Simulation summary

tetragonal yttrium iridium nickel phosphide YIrNiP₂ (I4̄m2)
functional: OFR2
calculated band-gap energy: 0.0 eV

CsK2InCl6 (R3)
functional: AM05
calculated band-gap energy: 3.8 eV

monoclinic intermetallic Pt₃Ag₂ (C2/m)
functional: r2SCAN meta-GGA
calculated band-gap energy: 0.0 eV

tetragonal intermetallic Y₅RuAl₄ (P4/mmm), with the lattice vectors of Sc₅RuAl₄
functional: HSE06 hybrid DFT
calculated band-gap energy: 0.0 eV

InGa2BSb4 (Pm), +3% biaxial strain in the (001) plane, other dimensions held
functional: HSE06 hybrid DFT
calculated band-gap energy: 0.0 eV

KBSiS4 (I-4)
functional: DD-RSH-CAM
calculated band-gap energy: 5.2 eV

tetragonal intermetallic Pt₅Ag (P4/mmm)
functional: DFT-LDA
calculated band-gap energy: 0.0 eV

rhombohedral Zr₃CN (R3̄)
functional: HISS
calculated band-gap energy: 0.0 eV

rhombohedral yttrium scandium aluminum nitride YSc₅AlN₇ (R3m), -1% [11̄00] uniaxial strain
functional: HSE06 hybrid DFT
calculated band-gap energy: 1.0 eV

Sn3Pb3S2Se4 (C2), +1% biaxial strain in the (010) plane, other dimensions held
functional: HSE06 hybrid DFT
calculated band-gap energy: 0.4 eV

AgIrS2 (R-3m)
functional: DFT (PBEsol)
calculated band-gap energy: 0.7 eV

cubic SnTe, -1% biaxial strain parallel to (111)
functional: DFT (PBEsol)
calculated band-gap energy: 0.0 eV
observed: unstrained SnTe (Fm-3m): band gap 0.2 eV

Ba2AlTaO6 (Fm-3m), at 2 GPa
functional: WC
calculated band-gap energy: 3.7 eV

orthorhombic Zr₃N₄
functional: MS-B86bl
calculated band-gap energy: 1.3 eV
observed: band gap 1.8 eV (optical absorption)

CsAuMgTe2 (Cmme), -3% biaxial strain in the (010) plane
functional: DFT (PBEsol)
calculated band-gap energy: 1.9 eV

MgCdZn2S4 (P-42m), +1% biaxial strain in the (001) plane
functional: HSE06 hybrid DFT
calculated band-gap energy: 3.1 eV

tetragonal intermetallic LuScTi₄Co₆ (I4/mmm)
functional: r²SCAN+rVV10
calculated band-gap energy: 0.0 eV

rhombohedral potassium lanthanum sulfide KLaS₂ (R3̄m), +3% [11̄00] uniaxial strain
functional: SOGGA
calculated band-gap energy: 2.5 eV
observed: KLaS2 (R-3m): band gap 3.82 eV (doped, band edge in photoluminescence excitation)

hexagonal Hf₂NS (P6₃/mmc)
functional: HSE06 hybrid DFT
calculated band-gap energy: 0.0 eV

AgIn2NiBiSb (C2)
functional: GAM
calculated band-gap energy: 0.0 eV

trigonal As₂Se₃ (P3̄m1)
functional: r²SCAN+D3(BJ)
calculated band-gap energy: 0.7 eV
observed: As2Se3 (amorphous): optical gap 1.76 eV (298 K, Tauc gap)

tetragonal tin selenide SnSe₂ (I4̄2d)
functional: HSE12s
calculated band-gap energy: 2.2 eV
observed: SnSe2 (P-3m1): band gap 1.0 eV (n-type)

Pt5Au (P4/mmm), -1.2% biaxial strain in the (001) plane
functional: HSE12
calculated band-gap energy: 0.0 eV

orthorhombic PbGe₃O₈ (Cmmm), with the lattice vectors of SnGe₃O₈
functional: DFT (PBEsol)
calculated band-gap energy: 0.8 eV

rhombohedral sodium bismuth zirconium oxide NaBiZr₂O₆ (R3)
functional: DFT (PBEsol)
calculated band-gap energy: 3.2 eV

monoclinic Zr₂GeS₅Te (Cm)
functional: HSE06 hybrid DFT
calculated band-gap energy: 1.4 eV

trigonal intermetallic Mo₂W₇ (P3̄m1), with the lattice vectors of Ti₂W₇
functional: HSE06 hybrid DFT
calculated band-gap energy: 0.0 eV

CdZn3Se4 (R3m)
functional: LDA+U+SOC
calculated band-gap energy: 0.6 eV
observed: CdZn3Se4 (alloy, F-43m): band gap 2.46 eV (film, 15 K, photoluminescence)

AlN (F-43m), +2% biaxial strain in the (001) plane
functional: HSE06 hybrid DFT
calculated band-gap energy: 4.4 eV
observed: unstrained AlN (zincblende, F-43m): band gap 5.34 eV

β-PbO2 (P42/mnm), +1.5% biaxial strain in the (110) plane, other dimensions held
functional: SG4
calculated band-gap energy: 0.0 eV
observed: unstrained PbO2 (β, P42/mnm): optical gap 1.7 eV

orthorhombic lithium tin oxide Li₂SnO₃ (Cmc2₁)
functional: mTASK
calculated band-gap energy: 4.0 eV

rock-salt BaO (Fm-3m), at 0.5 GPa
functional: DFT (PBEsol)
calculated band-gap energy: 1.8 eV
observed: BaO (NaCl structure, Fm-3m) at ambient pressure: band gap 3.98 eV (2 K, direct, at X)